Computed values

Crystal  Symmetry  System  expt.  Theory  Remark  Result
orthorhombic PbMn3(0 1 0) surface  Cmcm  -  -  r2SCAN meta-GGA  -  surface energy γ 0.64 J/m2
monoclinic ordered AgGa0.5Al0.5O2  P2/c  -  -  r2SCAN meta-GGA  -  mean atomic volume 11.5 A^3/atom
triclinic InCuBi2O6  P1  -  -  r2SCAN+rVV10  -  mean atomic volume 13.2 A^3/atom
orthorhombic VSI  Pnma  -  -  r2SCAN+rVV10  -  G 22 GPa; E-modulus 53 GPa
TiSn2  Fddd  -  -  r2SCAN meta-GGA  -  density 7.05 g/cm³; cohesive energy of the solid 3.95 eV/atom; density of states at the Fermi level 0.677 per eV per atom
trigonal V3Nb8N12  P-31m  -  -  r2SCAN meta-GGA  -  bulk modulus B 291 GPa
monoclinic Mg2OCN2  C2/m  -  -  r2SCAN+rVV10  -  E_f -1.51 eV/atom
SrLaFeTiSiN3  P4/nmm  double counting: fixed, bands: pbesol, kelvin: 600  -  PBEsol+DMFT at 600 K with a fixed double counting, paramagnetic  -  DMFT bandgap Eg in the PM phase 0.0 eV; DMFT mass enhancement 1/Z 2.51; coefficient of the T-linear electronic heat capacity per formula unit in DMFT 14.4 mJ/(mol K²); maximum persistent local moment μ_loc (one Cartesian component, paramagnetic DMFT) 1.14 Bohr magnetons; maximum DMFT instantaneous local moment √⟨m_z²⟩ 2.01 Bohr magnetons
trigonal SnCr2Te5  P3  -  -  r2SCAN+rVV10  the magnetic order is undecided  net spin moment 0.22 μB/atom
orthorhombic CuZr2Si  Pmmn  -  -  r2SCAN meta-GGA  the magnetic order is undecided  largest site-resolved magnetic moment 0.22 Bohr magnetons; magnetization 0.00 T; magnitude of the spin polarisation P at the Fermi energy 0.00 %; energy gain of the FM state over the most stable alternative spin configuration -1 meV per magnetic atom
Hf3N4  C2/m  -  Hf3N4 (I-43d): volume = 10.75 Å³/atom (diffraction)  the learned potential PET-MAD, at its own relaxed structure and not DFT's  -  equilibrium volume predicted by a machine-learned interatomic potential 13.03 A^3/atom; MLIP formation energy (MLIP-relaxed structures) -1.893 eV/atom; MLIP energy above competing phases (MLIP-relaxed structures) -85 meV/atom
PdSi2P3  Imm2  (011) surface  -  r2SCAN meta-GGA  -  surface energy γ 1.02 J/m2